Simulation summary

| crystal | symmetry | system | functional | remark | result | expt. |
|---|---|---|---|---|---|---|
| Pr$_{2}$MgNi$_{2}$ | No. 127 | - | r²SCAN, from the Fermi surface | - | mean plasma frequency 3.20 eV | - |
| NaO (sodium peroxide) | No. 221 | - | G0W0 from r²SCAN | - | band narrowing at E$_{F}$ from r2SCAN to G0W0 12 %; occupied band width W$_{occ}$ (G0W0 starting from r²SCAN) 3.60 eV; Z(E$_{F}$) from r2SCAN-based G0W0 0.477 | - |
| MgV2O5 | Cmcm | - | derived from displacements and Berry phases for the dielectric response (r²SCAN+U) | - | lowest polar transverse optical phonon frequency ω$_{TO}$ 115 cm⁻¹ | - |
| ScAl$_{2}$CON | No. 166 | - | Boltzmann equation in r²SCAN | - | proportion of κ$_{L}$ due to wave-like phonon tunnelling at 300 K (Boltzmann equation, r2SCAN) 1.23 %; κ$_{ph}$ anisotropy (most conductive over least conductive direction) at T = 300 K in r2SCAN 1.52; lattice thermal conductivity along the least conductive direction at 300 K (r2SCAN) 21.4 W/(m·K); mean relative phonon linewidth at 300 K (r2SCAN) 0.9 %; average lattice thermal conductivity at 300 K from the Boltzmann transport equation with r2SCAN 28.77 W/(m·K) | - |
| BaCa$_{2}$O$_{3}$ | No. 164 | temperature: 300, grain: 1 | Boltzmann equation in r²SCAN | - | average lattice thermal conductivity at 300 K from the Boltzmann transport equation with r2SCAN 3.96 W/(m·K); smallest principal value of the lattice thermal conductivity tensor at 300 K from the Boltzmann transport equation with r²SCAN 3.24 W/(m·K); ratio of largest to smallest principal lattice thermal conductivity at 300 K from the phonon Boltzmann equation at the r²SCAN level 1.34; mean relative phonon linewidth at 300 K (BTE, r2SCAN) 3.49 %; proportion of κ$_{L}$ due to wave-like phonon tunnelling at 300 K (Boltzmann equation, r2SCAN) 7.43 %; average lattice thermal conductivity at 300 K for a grain size of 1 nm (BTE, r2SCAN) 0.977 W/(m·K) | - |
| Bi$_{5}$O$_{2}$S$_{5}$ | No. 12 | - | DFT (r2SCAN) | - | V/N 23.0 Å³/atom | - |
| pyrochlore Lu$_{2}$Mn$_{2}$O$_{7}$ | - | - | DFT (r2SCAN) | - | largest atomic magnetic moment 2.57 μ_B; magnetization 0.59 T; energy of the lowest non-ferromagnetic order relative to the ferromagnetic state 1 meV per magnetic atom | saturation moment per atom 0.4727 μB (powder, 5 K, magnetization versus field) |
| KDyTe2 | R-3m | - | DFT (r2SCAN) | - | maximum directional lattice thermal conductivity at 300 K from the Boltzmann transport equation with r2SCAN 3.25 W/(m·K) | - |
| alpha-PbO2-type titanium dioxide | - | - | hybrid DFT (HSE06) | - | calculated bandgap energy 4.20 eV | TiO2 (Pbcn): band gap 3.18 eV (powder, nanostructure, valence-loss EELS and UV-VIS diffuse reflectance) |
| MoB$_{2}$ (molybdenum diboride) | No. 194 | spin-orbit: if heavy | DFT (r2SCAN) | - | electron-phonon resistivity at 300 K along the direction of highest conductivity 7.69 μΩ·cm; resistivity anisotropy ρ$_{max}$/ρ$_{min}$ 2.91; Ziman resistivity ρ$_{e}$-ph at T = 77 K (r²SCAN plus SOC correction, if any) 0.79 μΩ·cm; d ln ρ$_{e}$-ph/dT at T = 300 K (r2SCAN, SOC-corrected where applicable) 0.504 % per K; Drude relaxation time at 300 K (r2SCAN, with any spin-orbit correction) 31.0 fs; ħω_p (r2SCAN, incl. any SOC correction) 3.40 eV | - |
| CdZnSb2 | P212121 | - | r²SCAN+rVV10 | - | V/N 26.4 Å³/atom | - |
| NaFe2Mo2O8(OH)·H2O | Cm | (11-1) surface | DFT (r2SCAN) | may be polar | surface formation energy 0.53 J m-2 | - |
| Mg$_{2}$Pd$_{5}$Sb | No. 55 | - | DFT (r2SCAN) | - | λ⟨ω²⟩ (r2SCAN) 57 meV²; r2SCAN logarithmically averaged phonon energy ħω_log 11.2 meV; μ₀H_c(0 K) 0 mT | - |
| tetragonal zircon bismuth vanadate | No. 141 | - | hybrid DFT (HSE06) | - | calculated minimum direct band gap 3.87 eV; volumetric mass density 6.28 g/cc; energy above the lowest-energy combination of other phases -62 meV/atom | density 6.25 g/cm³ (dreyerite, X-ray) |
| CaPd$_{2}$Au$_{3}$ | No. 65 | - | DFT (r2SCAN) | - | magnetic moment 0.00 μ_B/atom | - |
| SrReN$_{3}$ | No. 15 | - | r²SCAN+rVV10 | - | V/N 16.6 Å³/atom | - |